SnGa3Co4 in No. 166, neutral point defect V_Co (next to 6 Co, 7 Ga and 1 Sn), 32-atom cell, from the pure elements | r2SCAN+rVV10 (remark: doubtful: it includes the strain energy of another functional's geometry) | E_f: 0.4 eV
Sc5AsSe4 in Immm | DFT-r2SCAN | unit-cell parameter a: 3.869 Å | cell length b: 5.453 Å | lattice parameter c: 19.35 Å
W7Ta in No. 115, point defect Ti_Ta, 1 in 4 | DFT-r2SCAN | DOS within ~0.4 eV of EF: 0.520 states/eV per atom
Ga3AuNi4 in No. 123, neutral point defect Au_Ga (site 1 of 3), 32-atom cell, from the pure elements | MACE-MPA-0 (machine-learned potential) | E_f: 0.9 eV
MgCuAs in P63mc | PET-OMAD-S (machine-learned potential) | atomic volume: 16 Å³/atom [measured: MgCuAs (P4/nmm): volume 16.31 Å³/atom (diffraction)]
germanium disulfide in No. 122, point defect W_Ge, 1 in 10 | r2SCAN0 (remark: doubtful) | calculated largest Eg near the Fermi energy: 2.268 eV [measured: undoped GeS2 (amorphous): optical gap 3.2 eV (298 K, approximate)]
MoTiS4 in No. 8, 2D form, 1 layer | r2SCAN+D3(BJ) | IP: 6.4 eV
rhombohedral β-CuCNS, point defect Cd_Cu, 25% Cd | DFT-r2SCAN | calculated largest Eg near the Fermi energy: 1.308 eV | calculated energy separation between the highest filled and lowest empty states: 0.000 eV [measured: CuCNS (β, R3m): optical gap 3.6 eV (p-type, absorption edge at 345 nm, diffuse reflectance)]
Al4Zr2C5 in R-3m, N substituting for C (next to 5 Al), 1 in 15 | DFT (LDA) | DOS within ~0.4 eV of EF: 0.115 states/eV per atom
Ag2BaGeSe4 in No. 23, point defect Sn_Ge, 1 in 4 | BEEF-vdW | calculated largest Eg near the Fermi energy: 0.307 eV | calculated energy separation between the highest filled and lowest empty states: 0.307 eV [measured: undoped Ag2BaGeSe4 (orthorhombic, I222): band gap 1.57 eV]
post-perovskite calcium iridate, point defect Sb_Ir, 1 in 6 | optB88-vdW (remark: doubtful: it includes the strain energy of another functional's geometry) | substitution energy: -0.5 eV
Ga3InS4 in No. 8 | r2SCAN+D3(BJ) | conduction-band effective mass: 0.21 mₑ